CdZn2S3 [R3], +1% biaxial strain in the (0001) plane by DFT-PBE => strain energy per atom 1.342 meV per atom, half-trace of the in-plane stress tensor (compression negative) 1.148 GPa
tetragonal NiLa2SiS6 [P4/mmm, No. 123], under 5 GPa pressure by DFT-PBEsol => mean atomic volume 17.7 A^3/atom
trigonal Se [P3221], +1.6% biaxial strain in the (0001) plane, other dimensions held by PBEsol+D3 => calculated band-gap energy 0.26 eV; vs lab value: unstrained Se (hexagonal selenium, P3121): band gap = 1.8 eV (quoted experimental value)
CdZn3Se4 [P-43m], on the lattice of CdZn3S4 by HSE06@PBE => calculated smallest valence-to-conduction band gap at the same k-point 2.659 eV; vs lab value: CdZn3Se4 (alloy, F-43m): band gap = 2.46 eV (film, 15 K, photoluminescence)